Simulation summary

PBEsol gives I replacing Se (I_{Se}) in tetragonal SnCu₂MgSe₄ (space group No. 111) (1 out of 16) (remark: doubtful: the average over energy may be far from the value at the Fermi level itself, and can even change the other way) a D(E) averaged from about 0.4 eV below to about 0.4 eV above E_F of 0.146 states/eV per atom.

MACE-MPA-0 (machine-learned potential) gives a neutral missing Ga atom (V_{Ga}) (site 3 of 3) in trigonal Al₄Ga₃InSe₈ (space group No. 156) (48-atom cell, chemical potentials of the pure elements) (remark: doubtful: it includes the strain energy of another functional's geometry) an energy of formation of 1.30 eV.

MS-PBEl gives a neutral missing Te atom (V_{Te}) (site 1 of 3) in trigonal TiHf₂Se₃Te₃ (space group No. 156) (36-atom cell, chemical potentials of the pure elements) (remark: doubtful: it includes the strain energy of another functional's geometry) an energy of formation of 2.84 eV.

PBEsol gives trigonal ZnGeCS (space group No. 156) (remark: doubtful) a static ε_r of 11.5.

HSE06 predicts that a (100)-oriented tetragonal Zn₂BaSb₂ surface (space group No. 129) (7.6 Å slab) has a calculated band gap of 0.00 eV.

r2SCAN predicts that a neutral C interstitial in TaSi2 (space group P3212) (27-atom cell, Ta-rich) has an energy of formation of 3.53 eV.

LDA gives zero-dimensional perovskite tetracesium lead hexabromide (space group No. 167) a calculated largest energy gap near the Fermi level of 3.857 eV and a calculated energy separation between the highest filled and lowest empty states of 3.857 eV. When it is measured, the optical gap is 3.94 eV (single crystal, 295 K, optical absorption).

PBEsol predicts that a neutral missing Sc atom (V_{Sc}) (site 2 of 2) in rhombohedral TaSc₂LiO₆ (space group No. 146) (supercell of 70 atoms) has a total magnetic moment per cell of 3 Bohr magnetons and a maximum atom-resolved spin moment of 0.551 Bohr magnetons.